Simulation summary

optPBE-vdW run on NbMoSSe3 in P3m1, No. 156 (remark: without LO-TO splitting) finished: ω_max(Γ) = 399 cm-1
DFT (r2SCAN) run on hafnon (HfSiO4), external pressure of 10 GPa (remark: without LO-TO splitting) finished: ω_max(Γ) = 1085 cm-1; vs experimental value: HfSiO4 (I41/amd) at ambient pressure: highest zone-centre phonon = 1018 cm⁻¹ (Raman spectroscopy)
rev-vdW-DF2 run on Al2SSe2 in C2/m, No. 12 (remark: without LO-TO splitting) finished: ω_max(Γ) = 439 cm-1
DFT (r2SCAN) run on CoPdNi4 in P3m1, No. 156 (remark: without LO-TO splitting) finished: ω_max(Γ) = 287 cm-1
PET-OMat-S (machine-learned potential) run on RePt5 in Cmmm, No. 65 (remark: without LO-TO splitting) finished: ω_max(Γ) = 177 cm-1
DFT (r2SCAN) run on SrZrSO6 in P312, No. 149, [11-20], [0001] shear strain component = +1.2% (remark: without LO-TO splitting) finished: ω_max(Γ) = 753 cm-1
DFT-LDA run on rhombohedral Bi2Se3 in R-3m, -1.2% uniaxial strain along [11-20] (remark: without LO-TO splitting) finished: ω_max(Γ) = 182 cm-1; vs experimental value: unstrained Bi2Se3 (R-3m): highest zone-centre phonon = 173 cm⁻¹ (Raman)
DFT (r2SCAN) run on Cr2Ir in Cmcm, +2.25% shear strain between [100] and [010] (remark: without LO-TO splitting) finished: ω_max(Γ) = 279 cm-1
DFT (r2SCAN) run on wurtzite-stannite MgCu2SiSe4, [010], [100] shear strain component = +6.75% (remark: without LO-TO splitting) finished: ω_max(Γ) = 413 cm-1
EAM (force field) run on Ag5Cu in Pmmm (remark: without LO-TO splitting) finished: ω_max(Γ) = 183 cm-1
DFT (PBEsol) run on Mg2CdZnSe4 in R3m, No. 160, at the lattice parameters of Mg2CdZnS4 (remark: without LO-TO splitting) finished: ω_max(Γ) = 379 cm-1
DFT (PBEsol) run on MgZn3O4 in R-3m (remark: without LO-TO splitting) finished: ω_max(Γ) = 577 cm-1
DFT (r2SCAN) run on Cu2Te2Se in C2/m, No. 12, at the lattice parameters of Ag2Te2Se (remark: without LO-TO splitting) finished: ω_max(Γ) = 110 cm-1
DFT (PBEsol) run on CsBeP in P63/mmc (remark: without LO-TO splitting) finished: ω_max(Γ) = 585 cm-1
SevenNet-l3i5 (machine-learned potential) run on In3Al2AsSb4 in R3m, No. 160, external pressure of 3 GPa (remark: without LO-TO splitting) finished: ω_max(Γ) = 352 cm-1
DFT (PBEsol) run on VPd2Zn in P4/mmm, No. 123 (remark: without LO-TO splitting) finished: ω_max(Γ) = 275 cm-1
hybrid DFT (HSE06) run on Na5CuSbAs in R3m (remark: without LO-TO splitting) finished: ω_max(Γ) = 273 cm-1
DFT (PBEsol) run on La2Pd3Ge in R-3m, No. 166 (remark: without LO-TO splitting) finished: ω_max(Γ) = 217 cm-1
PET-MAD-S 1.6 (machine-learned potential) run on Co2RhNi3Mg6 in Immm, No. 71, +2% (001) biaxial strain (remark: without LO-TO splitting) finished: ω_max(Γ) = 329 cm-1
DFT-LDA run on Ca2Al2Se5 in P-3m1, No. 164 (remark: without LO-TO splitting) finished: ω_max(Γ) = 474 cm-1
DFT (r2SCAN) run on BaGa in R-3m, No. 166, ε_[11-20] = +1.5%, uniaxial (remark: without LO-TO splitting) finished: ω_max(Γ) = 211 cm-1
DFT (PBEsol) run on MoZrCrRu in P4mm (remark: without LO-TO splitting) finished: ω_max(Γ) = 297 cm-1
rigid-ion Morse (force field) run on NiZrO3 in R-3, No. 148 (remark: without LO-TO splitting) finished: ω_max(Γ) = 789 cm-1
PET-MAD-S 1.6 (machine-learned potential) run on Ga5P4Sb in Imm2, No. 44, +0.5% (100) biaxial strain (remark: without LO-TO splitting) finished: ω_max(Γ) = 370 cm-1
PET-OMAD-S (machine-learned potential) run on LiZr3 in P63/mmc, No. 194 (remark: without LO-TO splitting) finished: ω_max(Γ) = 392 cm-1
MACE-MPA-0 (machine-learned potential) run on GdCuOSe in P4/nmm, No. 129, ε_[100] = +2.25%, uniaxial (remark: without LO-TO splitting) finished: ω_max(Γ) = 464 cm-1
DFT (r2SCAN) run on Mg3HgS2Se2 in R3m, No. 160 (remark: without LO-TO splitting) finished: ω_max(Γ) = 372 cm-1
HSE06+D3(BJ) run on P2OS2 in Cmc21, No. 36 (remark: without LO-TO splitting) finished: ω_max(Γ) = 1191 cm-1
hybrid DFT (HSE06) run on B2NP in P3m1, No. 156, +2% (10-10) biaxial strain (remark: without LO-TO splitting) finished: ω_max(Γ) = 959 cm-1
MACE-MPA-0 (machine-learned potential) run on HfRuCoAl in F-43m (remark: without LO-TO splitting) finished: ω_max(Γ) = 293 cm-1
DFT (PBEsol) run on Sc3Zr in Pm-3m (remark: without LO-TO splitting) finished: ω_max(Γ) = 207 cm-1
DFT (PBEsol) run on Be4Se3O in P-43m, No. 215, ε_[110] = +1%, uniaxial (remark: without LO-TO splitting) finished: ω_max(Γ) = 645 cm-1